DFT results

KHoO2 [R-3m, rhombohedral] | r2SCAN meta-GGA | formation energy: -3.06 eV/atom
Bi14PdBr16 [P-1, triclinic] | r²SCAN+rVV10 | formation energy: -0.56 eV/atom
Sb4As3Se [Pm] | r²SCAN+rVV10 | formation energy: 0.01 eV/atom
AsSe2 [C2] | r²SCAN+rVV10 | formation energy: -0.10 eV/atom
Rb6SeI4 [R-3c, rhombohedral] | r2SCAN meta-GGA | formation energy: -1.55 eV/atom
La8Ge5S [I-4] | r2SCAN meta-GGA | formation energy: -1.12 eV/atom
B2 uranium monoantimonide | r2SCAN meta-GGA | formation energy: -0.58 eV/atom [observed: USb (Fm-3m): formation enthalpy -138.1 kJ/mol (298.15 K, National Bureau of Standards selected thermochemical value)]
Cs2K2Au [P4/mmm] | r2SCAN meta-GGA | formation energy: -0.13 eV/atom
Th5OsPt4 [I4/m] | r²SCAN+rVV10 | formation energy: -1.07 eV/atom
Mn2Zn5Ga [Pbam, orthorhombic] | r2SCAN meta-GGA | formation energy: -0.12 eV/atom
orthorhombic copper germanium selenide [Imm2, orthorhombic] | r2SCAN meta-GGA | formation energy: -0.29 eV/atom [observed: formation enthalpy -173.9 kJ/mol, or -0.3004 eV/atom (298 K, EMF)]
Cs16NaCu15Se16 [C2/m, monoclinic] | HSEsol | formation energy: -0.83 eV/atom
Zr3Nb2Ge3 [P63/mcm, hexagonal] | r²SCAN+rVV10 | formation energy: -0.83 eV/atom
La31Cr [Pm-3m, cubic] | GGA-PBEsol | formation energy: 0.05 eV/atom
Ga24OsB7N32 [P1, triclinic] | r2SCAN meta-GGA | formation energy: -0.52 eV/atom
Mo [Im-3m] | r2SCAN meta-GGA | formation energy: 0.00 eV/atom